DFT results

When rhombohedral HfVWC2 in #160 is calculated with DFT (PBEsol), the formation energy per atom is -0.5 eV/atom. Experimentally, HgTe (F-43m) has a formation enthalpy of -33.89 kJ/mol. We ran SCAN on coloradoite (HgTe) and found that its formation energy per atom is -0.2 eV/atom. We ran DFT (PBEsol) on trigonal Hf2TiC3 in #164 and found that its formation energy per atom is -0.9 eV/atom. Experiment gives TiH2 (Fm-3m) a formation enthalpy of -144 kJ/mol (cubic, 298 K). We ran r2SCAN meta-GGA on fluorite-type TiH2 and found that its formation energy per atom is -0.5 eV/atom. When NbZr2TiN4 in P4/mmm is calculated with PET-OMat-S (machine-learned potential), the formation energy per atom is -1.5 eV/atom. When trigonal HfZrCAs in #156 is calculated with r2SCAN meta-GGA, the formation energy per atom is -1.0 eV/atom. We ran PET-OMAD-S (machine-learned potential) on chalcopyrite LiInTe2 in #122 and found that its formation energy per atom is -0.6 eV/atom. We ran DFT (PBEsol) on LiGaSe2 in I-42d and found that its formation energy per atom is -0.9 eV/atom. When TlInS2-II in R-3m is calculated with r2SCAN meta-GGA (remark: doubtful: it includes the strain energy of another functional's geometry), the formation energy per atom is -0.7 eV/atom. When tetragonal YPS4 in #82 is calculated with DFT (PBEsol), the formation energy per atom is -0.9 eV/atom. We ran RPBE on tetragonal TaNbN in #129 and found that its formation energy per atom is -0.7 eV/atom. Measurements on SrMoO4 (I41/a) find a formation enthalpy of -1561.1 kJ/mol (298 K). We ran DFT (PBE) on tetragonal SrMoO4 (remark: doubtful: it includes the strain energy of another functional's geometry) and found that its formation energy per atom is -2.7 eV/atom. We ran r2SCAN+rVV10 on trigonal Hf2VCN2 in #156 and found that its formation energy per atom is -1.5 eV/atom. When tetragonal Sr2Bi in #139 is calculated with r2SCAN meta-GGA, the formation energy per atom is -0.9 eV/atom. When SrRh2 in Fd-3m is calculated with PET-OMat-S (machine-learned potential), the formation energy per atom is -0.2 eV/atom. We ran PET-OMAD-S (machine-learned potential) on tetragonal Al2PAs in #115 and found that its formation energy per atom is -0.5 eV/atom. When γ-VH2 in Fm-3m is calculated with r2SCAN meta-GGA, the formation energy per atom is -0.2 eV/atom. When LaGa2 (P6/mmm) is measured, the formation enthalpy is -207 kJ/mol (298.15 K, liquid gallium solution calorimetry). We ran PW91 on LaGa2 in P6/mmm and found that its formation energy per atom is -0.7 eV/atom. We ran DFT (PBE) on tetragonal Ag2CuAl in #119 and found that its formation energy per atom is -0.1 eV/atom. We ran DFT (PBEsol) on hexagonal NbVN2 in #187 and found that its formation energy per atom is -1.3 eV/atom. We ran r2SCAN meta-GGA on tetragonal IrRhAl2 in #123 and found that its formation energy per atom is -1.1 eV/atom. We ran DFT-LDA on cubic ScAgSn in #216 and found that its formation energy per atom is -0.5 eV/atom. We ran DFT (PBEsol) on hexagonal LaYRu6B4 in #191 and found that its formation energy per atom is -0.4 eV/atom. We ran DFT (PBE) on hexagonal MoNb2N3 in #187 and found that its formation energy per atom is -0.9 eV/atom. We ran DFT (PBEsol) on orthorhombic ZrTaSi in #46 and found that its formation energy per atom is -0.7 eV/atom. We ran PET-OMAD-S (machine-learned potential) on orthorhombic NbWMo2 in #65 and found that its formation energy per atom is 0.0 eV/atom. When CaAl2Si2-type BaCd2As2 is calculated with PET-MAD-S 1.6 (machine-learned potential), the formation energy per atom is -0.8 eV/atom. In experiments on LiI (NaCl type, Fm-3m), the formation enthalpy is -64.6 kcal/mol (298 K). We ran PBEsol+SOC on zinc-blende LiI in #216 (remark: doubtful: it includes the strain energy of another functional's geometry) and found that its formation energy per atom is -1.4 eV/atom. When cubic Hf3VN4 in #221 is calculated with DFT (PBEsol) (remark: not the ground state), the formation energy per atom is -1.7 eV/atom. When trigonal Ba2SrHg3 in #164 is calculated with DFT (PBEsol), the formation energy per atom is -0.6 eV/atom. When hexagonal CaIn2 in #194 is calculated with PET-MAD-S 1.6 (machine-learned potential), the formation energy per atom is -0.6 eV/atom. We ran r2SCAN meta-GGA on trigonal RuIrAgCu in #156 and found that its formation energy per atom is 0.2 eV/atom.